Simulation summary

| crystal | symmetry | case | theory | mean atomic volume [A^3/atom] | experimental value |
|---|---|---|---|---|---|
| Zr2CuAs4 | P-4m2 | - | LDA | 18 | - |
| BCl | P42/nmc | at 1 GPa | PET-OMat-S+D3(BJ) (machine-learned potential) | 20 | BCl (P42/nmc) at ambient pressure: volume = 22.29 Å³/atom (diffraction) |
| Al₇P₂AsSb₄ | R3m | - | PET-OMAD-S (machine-learned potential) | 26 | - |
| Y₂AlN₃ | Immm | biaxially strained by +2.4% in the (010) plane | r2SCAN+D3(BJ)-ATM | 13 | - |
| YTaAs | I4/mmm | biaxially strained by +2.25% in the (001) plane | optB88-vdW | 21 | - |
| InAl₃P₃Sb | Pmm2 | biaxially strained by -3% in the (001) plane | HSE06 | 23 | - |
| BaCuBi | P6̄m2 | - | r2SCAN | 31 | BaCuBi (P63/mmc): volume = 30.43 Å³/atom (diffraction) |
| TaInS₂ | P6̄m2 | -1.2% uniaxial strain parallel to [0001] | r2SCAN | 21 | - |
| orthorhombic SiS₂ | - | -0.75% uniaxial strain parallel to [010] | rev-vdW-DF2 | 24 | unstrained SiS2 (Ibam): volume = 24.65 Å³/atom (diffraction) |
| Cd₃HgSe₃Te | Cm | - | PBEsol | 30 | - |
| Cd₂ScZn | F4̄3m | - | PET-OMat-S (machine-learned potential) | 20 | - |
| GaAl2N3 | P3m1 | at 3 GPa | PBEsol | 11 | - |